DFT (PBE) run on NbTi3B4 (space group Pm), under biaxial strain of -3.6% in the (010) plane, other dimensions fixed finished: electronic density of states near the Fermi level (within about 0.2 eV) = 0.444 states/eV per atom, strain-induced change in total energy = 53.19 meV/atom, direction-averaged in-plane stress σip (positive for tension) = -23.45 GPa
PET-MAD-S 1.6 (machine-learned potential) run on ordered Hf0.5Ti0.5N (space group C2), under biaxial strain of -1.2% in the (001) plane finished: V/N = 11 Å³ per atom
DFT (PBEsol) run on KSe3I (space group R3m), at the lattice parameters of KS3I finished: theoretical minimum direct band gap = 0.784 eV
DFT (PBEsol) run on Ta3HfO8 (space group Cmmm) (remark: doubtful) finished: electronic density of states near the Fermi level (within about 0.4 eV) = 0.799 states/eV per atom
DFT (PBE) run on Mo2TaSc (space group P2/m), under biaxial strain of -2% in the (001) plane finished: largest Ta–ligand distance in the first coordination shell = 3.330 angstrom, strain component in the direction normal to (001) = 2.253 %
SCAN run on Ga3BSb4 (space group R3m) (remark: doubtful: it includes the strain energy of another functional's geometry) finished: formation energy per atom = 0.1 eV per atom
DFT (PBE) run on Ni9PtMn2 (space group P4/mmm) finished: total magnetic moment per atom = 1.0 μ_B/atom
rev-vdW-DF2 run on PtGe3S2Se2 (space group Imm2) finished: formation energy per atom = -0.2 eV per atom
Stillinger-Weber (force field) run on ordered Cd0.5Hg0.5Se (space group P-4m2), under biaxial strain of +1% in the (001) plane finished: strain-induced change in total energy = 1.327 meV/atom, direction-averaged in-plane stress σip (positive for tension) = 0.753 GPa
DFT-LDA run on CdPbSe2 (space group R-3m) finished: lowest q = 0 optical phonon frequency ν_opt (minus sign if imaginary) = 69.47 cm⁻¹
r2SCAN+rVV10 run on ZrTaTe4 (space group P-3m1), +1.5% uniaxial strain along [11-20], other dimensions held finished: electronic density of states near the Fermi level (within about 0.2 eV) = 0.524 states/eV per atom
PW91 run on Zn3PAs (space group Pmm2) finished: electronic density of states near the Fermi level (within about 0.2 eV) = 0.112 states/eV per atom
GFN1-xTB (tight binding) run on Al2GaBP4 (space group Pm) finished: V/N = 19 Å³ per atom
PET-MAD-S 1.6 (machine-learned potential) run on ordered Sn0.75Ge0.25O2 (space group I-42m), under biaxial strain of -1.2% in the (001) plane finished: strain-induced change in total energy = 4.543 meV/atom, direction-averaged in-plane stress σip (positive for tension) = -5.606 GPa
SevenNet-0 (machine-learned potential) run on PbMgO2 (space group P4mm), pressurized to 3 GPa finished: V/N = 16 Å³ per atom
DFT (PBE) run on Ti2Ni3Si (space group P63/mmc) finished: formation energy per atom = -0.6 eV per atom
DFT (PBE) run on TiRb3F7 (space group P4/mbm), uniaxial [100] strain of -1.5%, laterally clamped (remark: doubtful: the differences between the cells may be largely numerical noise or rounding) finished: reciprocal of the direction-averaged inverse hole effective mass = 4.870 m_e
PBE+D3(BJ) run on FeOCl-type TiNBr, -3% axial strain in the [001] direction (remark: without LO-TO splitting) finished: highest optical phonon frequency at Γ = 638 cm⁻¹
PET-MAD-S 1.6 (machine-learned potential) run on rock-salt InSb (space group Fm-3m) (remark: without LO-TO splitting) finished: highest optical phonon frequency at Γ = 98 cm⁻¹ [experiment: InSb (zincblende, F-43m): highest zone-centre phonon 179.6 cm⁻¹ (300 K, polarized micro-Raman)]
MACE-MPA-0 (machine-learned potential) run on Ba2TiNbO6 (space group Fm-3m) finished: V/N = 14 Å³ per atom
HSE06@PBE run on M'-YTaO4 (space group P2/c), +1% biaxial strain in the (010) plane finished: theoretical E_gap = 5.9 eV [experiment: YTaO4 (P2/c): optical gap 5.1 eV (at an unstated temperature, from absorption and luminescence, on a powder)]
DFT (PBE) run on MoSnNb2S8, 2D sheet finished: unit-cell edge length a = 6.978 angstrom, b-axis length = 11.45 angstrom, average nearest-neighbor distance = 2.462 angstrom, thickness between the outermost atoms = 3.187 angstrom, minimum first-shell coordination distance d_min of Mo = 2.422 angstrom, largest Mo–ligand distance in the first coordination shell = 2.470 angstrom
DFT (PBEsol) run on inverse perovskite InTi3N finished: lowest q = 0 optical phonon frequency ν_opt (minus sign if imaginary) = 165.7 cm⁻¹
GFN1-xTB (tight binding) run on rutile TiO2, under biaxial strain of +1.5% in the (001) plane finished: V/N = 9 Å³ per atom [experiment: unstrained TiO2 (P42/mnm): volume 10.38 Å³/atom (diffraction)]
CHGNet 0.3.0 (machine-learned potential) run on TiSi3O8 (space group C2/m) finished: V/N = 9 Å³ per atom
DFT (PBEsol) run on MnCdTe2 (space group R3m) (remark: not the ground state) finished: V/N = 32 Å³ per atom
SevenNet-0+D3(BJ) (machine-learned potential) run on CdCl2 (space group P42/nmc) finished: V/N = 25 Å³ per atom [experiment: CdCl2 (R-3m): volume 24.94 Å³/atom (diffraction)]
DFT (PBE) run on ordered ZnS0.5Se0.5 (space group P3m1) finished: theoretical minimum direct band gap = 1.532 eV
DFT (PBE) run on SbGaN2 (space group P3m1) finished: V/N = 17 Å³ per atom
SCAN run on dhcp Al (space group P63/mmc) finished: electronic density of states near the Fermi level (within about 0.2 eV) = 0.387 states/eV per atom, average Fermi velocity = 13.40 10⁵ m/s
DFT (PBEsol) run on Ti2Ni (space group Fm-3m) finished: D_calc = 5.331 g/cm3, average nearest-neighbor distance = 2.500 angstrom, unit-cell edge length a = 5.773 angstrom, mean bond length between the Ti site and its 4 nearest neighbours = 2.500 angstrom
DFT (PBEsol) run on GaInAl2N4 (space group P2/m) finished: theoretical minimum direct band gap = 1.560 eV